dhcp Pd, uniaxially strained by +0.8% along [11-20]
functional: GFN1-xTB (tight binding)
lowest Γ-point phonon frequency excluding acoustic modes (imaginary reported as negative): 38.27 cm^-1

ZnS in P6222
functional: PET-OMAD-S+D3(BJ) (machine-learned potential)
cell volume per atom: 16.8 Å^3/atom
experiment: ZnS (16-layer polytype, P63mc): volume = 19.78 Å³/atom (diffraction)

ScTlSSe in P-6m2
functional: SevenNet-l3i5 (machine-learned potential)
remark: without LO-TO splitting
maximum zone-center phonon frequency (no LO-TO splitting): 312 cm^-1

stannite CuZn2InS4, uniaxially strained by +2.4% along [110]
functional: DFT-PBEsol
E(ε) − E(0): 2.910 meV atom⁻¹
stress along the uniaxial loading direction (positive for tension): 1.952 GPa